DFT results

Task: estimate the optB88-vdW result for Sn5S4Te (space group C2/m) (on the lattice of Pb5S4Te).
Answer: calculated band gap 0.00 eV

Task: estimate the HISS result for VMoF6 (space group R-3).
Answer: lowest optical phonon at the zone centre (negative if imaginary) 96.89 cm⁻¹

Task: estimate the PBEsol result for CaPt₂P₄ (space group I4/mmm, tetragonal).
Answer: lowest optical phonon at the zone centre (negative if imaginary) 33.19 cm⁻¹

Q: What does PET-OMat-S+D3(BJ) (machine-learned potential) give for Al₇GaP₃As₄Sb (space group Pm, monoclinic)?
A: The bulk modulus is 74 GPa.

Task: estimate the PET-OMat-S (machine-learned potential) result for ScTi₅W₂Zn₄ (space group I4/mmm, tetragonal).
Answer: volume 16.5 Å³ per atom

Task: estimate the GFN1-xTB (tight binding) result for In₃Ga₂P₅ (space group R3m, rhombohedral).
Answer: volume 24.6 Å³ per atom

Task: estimate the LDA result for AgInTe2 (space group I-42d).
Answer: volume 32.0 Å³ per atom
When it is measured, the volume is 33.02 Å³/atom (diffraction).

Task: estimate the PBEsol result for HfPtCu₂ (space group P4/mmm, tetragonal).
Answer: density of states within about 0.2 eV of the Fermi level 0.920 states/eV per atom